Simulation summary

Formula, Space group, Case, observed, Functional, Volume per atom [Å³/atom]
Si2MoWO10, P-1, -, -, r²SCAN, 13
2H-ScCuO2, P63/mmc, -, "volume 12.77 Å³/atom (50 K, diffraction)", MS0, 13
Ba2PtO4, Pbam, -, -, r²SCAN+rVV10, 16
monoclinic BiSbAlS4Br, Cm, -1.6% biaxial strain in the (001) plane, -, MACE-MPA-0+D3(BJ) (machine-learned potential), 23
hexagonal bismuth selenochloride, P63mc, -, -, vdW-DF-cx, 29
Cr3Si, Fm-3m, +1.6% uniaxial strain along [001], unstrained Cr3Si (Pm-3n): volume 11.81 Å³/atom (diffraction), SevenNet-0 (machine-learned potential), 11
cubic ScAgNiSn, F-43m, -, -, r²SCAN, 17
rhombohedral niobium ditelluride, R3m, -, NbTe2 (C2/m): volume 26.20 Å³/atom (diffraction), optB88-vdW, 29
tetragonal Sc3RhNi2, P4/mmm, -, -, PBEsol, 16
ZrGeO4, I41/a, -, volume 10.41 Å³/atom (diffraction), OFR2, 10
triclinic InAsSSe3, P1, -, -, r²SCAN0, 29
rhombohedral PbBi2TiO6, R3, -, -, r²SCAN, 15
Ti2InGa, P4/mmm, -, -, HISS, 17
MgPtSn, F-43m, -, -, r²SCAN, 21
NbVF6, I4/mmm, +1.5% biaxial strain in the (001) plane, -, HSE06, 17
tetragonal TaAu, P4/nmm, -, -, PET-OMAD-S (machine-learned potential), 17
CuBO2, C2/m, -, -, HSE06, 11
NbWAu2, Pmmm, -, -, OFR2, 17
TiSiC2, P3m1, at 9 GPa, -, N12, 11
ZrSSe, P21/m, +1.5% biaxial strain in the (100) plane, -, HSE06+D3, 25
Ti2Si, P4/nmm, -, -, BEEF-vdW, 16
rhombohedral Ba2ZnSi, R3m, -, -, PET-OMAD-S (machine-learned potential), 36
orthorhombic TiMoPtAl3, Amm2, -, -, PET-OMat-S (machine-learned potential), 15
orthorhombic CuSi2P3, Imm2, at 6 GPa, -, SOGGA, 17